[r2SCAN] In4CoRu3La2 [P-4m2]: ΔEf = -0.1 eV atom⁻¹
[r2SCAN] Co3PtFe4 [C2/m] (remark: doubtful: it includes the strain energy of another functional's geometry): ΔEf = -0.1 eV atom⁻¹
[HSE06] ordered In0.5Al0.5P0.5Sb0.5 [Pmmm] (remark: doubtful: it includes the strain energy of another functional's geometry): ΔEf = 0.4 eV atom⁻¹
[LDA] Mo3W2Ta [I4/mmm] (remark: doubtful: it includes the strain energy of another functional's geometry): ΔEf = -0.1 eV atom⁻¹
[RPA@r2SCAN] IrMnHfGe [F-43m]: ΔEf = -0.5 eV atom⁻¹
[rev-vdW-DF2] W2TaS6 [Cm]: ΔEf = -1.0 eV atom⁻¹
[r2SCAN+SOC] Mo5WRu4 [P4/mmm]: ΔEf = 0.3 eV atom⁻¹
[SOGGA11] PtHf2Si2 [C2/m]: ΔEf = -1.0 eV atom⁻¹
[PBEsol] ordered Ga0.5In0.5P0.625As0.375 [Pmm2]: ΔEf = -0.3 eV atom⁻¹
[PET-OMat-S (machine-learned potential)] NiAu6Nb [P4/mmm]: ΔEf = 0.1 eV atom⁻¹
[TM] TlPtPO6 [P312]: ΔEf = -1.2 eV atom⁻¹
[optB86b-vdW] 2H-TaS2 [P63/mmc] (remark: doubtful: it includes the strain energy of another functional's geometry): ΔEf = -1.2 eV atom⁻¹; vs observed: formation enthalpy = -354 kJ/mol (powder, Kubaschewski's thermochemical tables)
[LDA] Hg4Pd2Y3 [C2/m] (remark: doubtful: it includes the strain energy of another functional's geometry): ΔEf = -0.9 eV atom⁻¹
[MS2] BaCuO2 [P4/nmm] (remark: doubtful: it includes the strain energy of another functional's geometry): ΔEf = -1.7 eV atom⁻¹
[r2SCAN+D3(BJ)-ATM] AlCuPt2 [P4/mmm]: ΔEf = -0.7 eV atom⁻¹
[rev-vdW-DF2] PtNbSe2Te2 [P-3m1]: ΔEf = -0.4 eV atom⁻¹
[RPA@r2SCAN] CdGaCuPt [F-43m]: ΔEf = -0.3 eV atom⁻¹
[r2SCAN+rVV10] Co3Pt2Si4 [P3m1]: ΔEf = -0.2 eV atom⁻¹
[r2SCAN] ordered Cs0.5Na1.5S [P-4m2]: ΔEf = -1.1 eV atom⁻¹
[PET-OMat-S (machine-learned potential)] Cr5Fe [Cmmm]: ΔEf = 0.1 eV atom⁻¹
[PBEsol] ordered Sc0.625Ga0.375N [Cmm2]: ΔEf = -1.3 eV atom⁻¹
[r2SCAN+D3(BJ)] LuInCl6 [C2/c]: ΔEf = -2.0 eV atom⁻¹
[SCAN] AlB3N3P [Amm2]: ΔEf = -0.5 eV atom⁻¹
[PET-OMat-S (machine-learned potential)] WV2Ge2 [P4/mbm]: ΔEf = -0.1 eV atom⁻¹